Simulation summary

- rhombohedral InBGaAl2N5 (R3m): PET-OMAD-S (machine-learned potential) V/N 10.7 Å³ per atom
- Y2Al5In (I4/mmm): MACE-MPA-0 (machine-learned potential) V/N 20.3 Å³ per atom
- tetragonal InGa2PAs2 (I-4m2): GGA-PBEsol V/N 23.5 Å³ per atom
- cubic MoNi2Al (Fm-3m): GGA-PBEsol V/N 12.5 Å³ per atom
- trigonal ordered CuIn0.5Al0.5O2 (P-3m1), ε_biax = -2% in the (10-10) plane: PET-OMAD-S+D3(BJ) (machine-learned potential) V/N 11.3 Å³ per atom
- monoclinic Ti2PtNiSi4 (Pm): LDA V/N 14.2 Å³ per atom
- YGa2N3 (Immm): GGA-PBE V/N 11.6 Å³ per atom
- ε-cobalt monosilicide, ε_biax = +0.5% in the (001) plane: GFN1-xTB (tight binding) V/N 11.6 Å³ per atom
- TiHfCN (P4/mmm): GGA-PBE V/N 11.1 Å³ per atom
- Co3NiSi8 (C2/m): r²SCAN V/N 12.6 Å³ per atom
- monoclinic SnSi2O6 (C2): GGA-PBEsol V/N 14.1 Å³ per atom
- orthorhombic caesium lead bromide: GGA-PBEsol V/N 36.7 Å³ per atom; vs measured: volume 39.83 Å³/atom (diffraction)